DFT results

[GGA-PBEsol] ordered In1.5Al0.5O3 in #146, +1.5% uniaxial deformation along [1-100]: electron effective mass m* = 0.20 m0
[HSE06@PBE] NaLiNb2O6 in #65: calculated bandgap energy = 3.6 eV
[GGA-PBEsol] InSbTe3, two-dimensional (2D) nanosheet, biaxial strain ε_∥ = +1%: average nearest-neighbour interatomic distance = 2.969 Å, distance between the outermost atomic planes = 6.989 Å, minimum distance from Sb to its nearest neighbors = 2.984 Å, distance from antimony to the furthest atom in its first coordination sphere = 3.135 Å
[GGA-PBEsol] Ba2HfTe4 in #139, (001) in-plane biaxial strain of +1.6%: strain energy per atom = 4.862 meV/atom, mean in-plane normal stress in the tension-positive convention = 1.310 GPa
[PET-OMat-S (machine-learned potential)] HfFe5Sn2Ge2 in Cm, +2% biaxial strain in the (100) plane: V/N = 17 Å3/atom
[WC] Ga3AlPSb3 in Cm: ΔH_f = -0.2 eV atom⁻¹
[DFT-LDA] TiRhAl2 in #26: electronic density of states near the Fermi level (within about 0.2 eV) = 0.841 states/eV per atom
[GGA-PBE] TaSn2S6 in P-3m1 (remark: doubtful: it includes the strain energy of another functional's geometry): ΔH_f = -0.5 eV atom⁻¹
[r²SCAN] RbLiMgF4 in #123 (remark: doubtful): reciprocal of the direction-averaged inverse hole effective mass = 4.340 m0
[GGA-PBEsol] ScAl3O6 in Cm: reciprocal of the direction-averaged inverse hole effective mass = 3.692 m0
[PW91] Ca2FeO3Cl, two-dimensional (2D) nanosheet, biaxial strain ε_∥ = -1%: electronic density of states near the Fermi level (within about 0.2 eV) = 0.336 states/eV per atom, spin polarization near E_F = -73.24 %, largest atomic spin magnetic moment = 3.501 Bohr magnetons
[DFT-LDA] tetragonal ZrOS in #129, (001) in-plane biaxial strain of -0.75%: calculated smallest direct gap = 0.534 eV
[GGA-PBE] Ba2ZrTiO6 in #99, under biaxial strain of +2% in the (001) plane, other dimensions fixed: calculated bandgap energy = 2.2 eV [measured: unstrained Ba2ZrTiO6 (alloy, Pm-3m): band gap = 3.3 eV (diffuse reflectance)]
[DFT-LDA] Sb2S3, two-dimensional (2D) nanosheet, ΔL/L_0 = +2% along the in-plane direction orthogonal to a shortest lattice vector, other dimensions clamped: strain energy per atom = 0.633 meV/atom, uniaxial membrane stress (negative in compression) = 0.258 N/m
[PET-OMat-S (machine-learned potential)] PdPtF6 in #148: V/N = 14 Å3/atom [measured: volume = 13.11 Å³/atom (diffraction)]
[GGA-PBE] LaBiAl2O6 in #121: calculated bandgap energy = 2.5 eV